Simulation summary

crystal	space group	system	theory	remark	result	measured
YHfPt4Ga2	P-6m2	-	MS2	doubtful: it includes the strain energy of another functional's geometry	enthalpy of formation -1.03 eV/atom	-
ZrGeO4	I4_1md	with the lattice vectors of ZrPbO4	HSE	without LO-TO splitting	highest phonon wavenumber at q = 0 (without LO–TO splitting) 649 cm-1	unstrained ZrGeO4 (I41/a): highest zone-centre phonon = 802 cm⁻¹ (powder, Raman spectroscopy)
MgBeGe2P4	I-4	-2.4% biaxial strain in the (001) plane	r2SCANh	-	calculated direct band gap 2.125 eV; strain energy 9.669 meV/atom; avg. in-plane stress (+ = tension) -3.395 GPa	-
Al4RhNi	I4/mmm	with the lattice vectors of Mg4RhNi	optB86b-vdW	-	average DOS within approximately ±0.2 eV of the Fermi level 0.475 states/eV per atom	-